{"formula": "CoAl2O4", "sg": "Fd-3m", "case": "neutral missing O atom, 56-atom simulation cell", "xc": "PBE0", "calculated max. energy gap near EF [eV]": 3.784, "calculated HOMO-LUMO gap [eV]": 3.784, "total spin magnetic moment of the cell [μ_B]": 0.000, "highest spin moment of any atom [μ_B]": 2.536, "experiment": "CoAl2O4 (Fd-3m): band gap 3.9 eV (powder, nanostructure, diffuse reflectance)"}
{"formula": "Ba2CaMoO6", "sg": "I4/m", "case": "neutral missing O atom (6-fold site), 30-atom simulation cell", "xc": "HSE", "calculated max. energy gap near EF [eV]": 2.174, "calculated HOMO-LUMO gap [eV]": 0.000, "total spin magnetic moment of the cell [μ_B]": 2, "highest spin moment of any atom [μ_B]": 0.501}
{"formula": "ZrSSe", "sg": "C2/m", "case": "substitutional N on the S site, 25% N doping", "xc": "PBE+D3(BJ)", "calculated max. energy gap near EF [eV]": 0.436, "calculated HOMO-LUMO gap [eV]": 0.000, "experiment": "ZrSSe (P-3m1): band gap 1.46 eV (single crystal, n-type, approximate)"}
{"formula": "w-BN", "case": "substitutional Zn on the B site, on 1 of 24 sublattice sites", "xc": "RPBE", "calculated max. energy gap near EF [eV]": 5.352, "calculated HOMO-LUMO gap [eV]": 0.000, "experiment": "undoped BN (phase not stated): band gap 6.0 eV"}